DFT results

IrNiSi2 [No. 31] was studied in LAK, where its electronic DOS in a window of about ±0.2 eV centered on the Fermi energy equals 0.149 states/eV per atom.

HfTaC2 [No. 166] (-1.5% equibiaxial strain in (0001), other strain components zero) was studied in PBE, where its electronic DOS in a window of about ±0.2 eV centered on the Fermi energy equals 0.221 states/eV per atom, its strain energy Es equals 11.79 meV atom⁻¹ and its ⟨σ∥⟩ (tension positive) equals -10.93 GPa.

Na [P63/mmc] was studied in PW91, where its electronic DOS in a window of about ±0.2 eV centered on the Fermi energy equals 0.445 states/eV per atom, its average Fermi velocity equals 11.05 10⁵ m/s, its direction-averaged Drude plasma frequency equals 6.173 eV, its intraband plasma energy for polarisation parallel to the basal plane equals 6.146 eV, its bare c-axis plasma frequency ωp,c equals 6.226 eV and its direction-averaged ρλ equals 13.98 10⁻¹⁶ Ω m². Measurements on Na (Im-3m) find a plasma energy of 5.7 eV (by fitting optical data) and a plasma energy of 5.7 eV (Drude fit to optical data). Measurements on Na (bcc, Im-3m) find a plasma energy of 5.71 eV (optical).

Within rev-vdW-DF2, Hf3ZrN4 [No. 12] ([001] axis strained uniaxially by -1%) is found to have an electronic DOS in a window of about ±0.2 eV centered on the Fermi energy of 0.294 states/eV per atom.

Within r2SCAN, Mn6FeNi [Pm-3] (remark: doubtful: the average over energy may be far from the value at the Fermi level itself, and can even change the other way) is found to have an electronic DOS in a window of about ±0.2 eV centered on the Fermi energy of 1.359 states/eV per atom.

MoSi [No. 65] was studied in r2SCAN, where its electronic DOS in a window of about ±0.2 eV centered on the Fermi energy equals 0.654 states/eV per atom and its average Fermi velocity equals 6.894 10⁵ m/s.

Within LDA, TiSSe [P63mc] (on the lattice of MoSSe) is found to have an electronic DOS in a window of about ±0.2 eV centered on the Fermi energy of 0.465 states/eV per atom.

Within r2SCAN, BeCo [Pm-3m] is found to have an electronic DOS in a window of about ±0.2 eV centered on the Fermi energy of 0.866 states/eV per atom, an average Fermi velocity of 3.739 10⁵ m/s, a spin polarization P close to the Fermi level of -63.53 % and a maximum local spin moment of 0.483 Bohr magnetons.

Within PBE, WCr3N4 [No. 187] ((11-20) plane strained biaxially by -1.6%) (remark: doubtful) is found to have an electronic DOS in a window of about ±0.2 eV centered on the Fermi energy of 0.658 states/eV per atom, a strain energy Es of 11.33 meV atom⁻¹ and a ⟨σ∥⟩ (tension positive) of -12.98 GPa.

PbSb [P4/mmm] was studied in PBEsol, where its electronic DOS in a window of about ±0.2 eV centered on the Fermi energy equals 0.617 states/eV per atom.

TiN [No. 225] (lattice parameters set to ScN values) was studied in PBEsol, where its electronic DOS in a window of about ±0.2 eV centered on the Fermi energy equals 0.533 states/eV per atom and its average Fermi velocity equals 5.886 10⁵ m/s.

Within LDA, Ni2InSb [No. 51] is found to have an electronic DOS in a window of about ±0.2 eV centered on the Fermi energy of 0.423 states/eV per atom.

NbPtSi [No. 216] was studied in PBEsol, where its electronic DOS in a window of about ±0.2 eV centered on the Fermi energy equals 1.311 states/eV per atom, its average Fermi velocity equals 2.332 10⁵ m/s, its arithmetic mean of the Voigt and Reuss shear moduli equals 31.71 GPa, its Hill Young's modulus EH equals 90.20 GPa, its elastic tensor component C11 equals 223.7 GPa and its elastic tensor component C12 equals 178.6 GPa.

Within PBEsol, C3Si5 [No. 160] is found to have an electronic DOS in a window of about ±0.2 eV centered on the Fermi energy of 0.171 states/eV per atom.

CsCl-type RhAl was studied in PBEsol, where its electronic DOS in a window of about ±0.2 eV centered on the Fermi energy equals 0.276 states/eV per atom and its average Fermi velocity equals 5.629 10⁵ m/s.

Hg3SnS2Te2 [No. 123] was studied in PBEsol, where its electronic DOS in a window of about ±0.2 eV centered on the Fermi energy equals 0.376 states/eV per atom.

Fe3NiP4 [No. 6] (+3% [100] uniaxial strain, lateral dimensions fixed) was studied in optB88-vdW, where its electronic DOS in a window of about ±0.2 eV centered on the Fermi energy equals 0.427 states/eV per atom, its strain energy Es equals 11.51 meV atom⁻¹ and its σ (uniaxial, tension positive) equals 10.08 GPa.

Au7GeSi [No. 156] was studied in WC, where its electronic DOS in a window of about ±0.2 eV centered on the Fermi energy equals 0.327 states/eV per atom.

TiAg [No. 129] was studied in rSCAN, where its electronic DOS in a window of about ±0.2 eV centered on the Fermi energy equals 0.536 states/eV per atom and its average Fermi velocity equals 4.263 10⁵ m/s.

Within r2SCAN, AgSn [Pmmn] (remark: doubtful: it relaxed to a cell whose proportions differ from the given one's by over 8%) is found to have an electronic DOS in a window of about ±0.2 eV centered on the Fermi energy of 0.370 states/eV per atom and an average Fermi velocity of 10.07 10⁵ m/s.

CuSn2 [No. 139] (lattice parameters set to AgSn2 values) was studied in PBEsol, where its electronic DOS in a window of about ±0.2 eV centered on the Fermi energy equals 0.396 states/eV per atom and its average Fermi velocity equals 8.888 10⁵ m/s.

Within PBEsol, an ultrathin sheet of Ta3NbS8 (in-plane εxx = εyy = +3%) is found to have an electronic DOS in a window of about ±0.2 eV centered on the Fermi energy of 0.731 states/eV per atom, a strain energy Es of 25.89 meV atom⁻¹ and a mean normal membrane stress (tension positive) of 4.290 N/m.

Co6PdNi [No. 6] (-4.5% equibiaxial strain in (001), other strain components zero) was studied in PBEsol, where its electronic DOS in a window of about ±0.2 eV centered on the Fermi energy equals 1.037 states/eV per atom, its spin polarization P close to the Fermi level equals -67.19 %, its maximum local spin moment equals 1.597 Bohr magnetons and its ⟨σ∥⟩ (tension positive) equals -34.14 GPa.

Within revTPSS, Ta2Nb2CN3 [No. 123] (at 6 GPa) is found to have an electronic DOS in a window of about ±0.2 eV centered on the Fermi energy of 0.456 states/eV per atom.